{"formula": "Ga2Li2SSe3", "sg": "C2", "xc": "rev-vdW-DF2", "volume [A^3/atom]": 22.9}
{"formula": "GaInTe2", "sg": "P3m1", "xc": "rVV10", "remark": "without LO-TO splitting", "maximum zone-center phonon frequency (no LO-TO splitting) [cm-1]": 228}
{"formula": "GeMg4Se5", "sg": "I4/m", "xc": "hybrid DFT (HSE06)", "remark": "doubtful: the cell's symmetry or starting geometry may have kept it from a lower structure; without LO-TO splitting", "maximum zone-center phonon frequency (no LO-TO splitting) [cm-1]": 235}
{"formula": "LaHfNO2", "sg": "I212121", "xc": "hybrid DFT (HSE06)", "computed bandgap energy [eV]": 3.25, "expt.": "LaHfNO2 (Pnma): band gap = 3.35 eV"}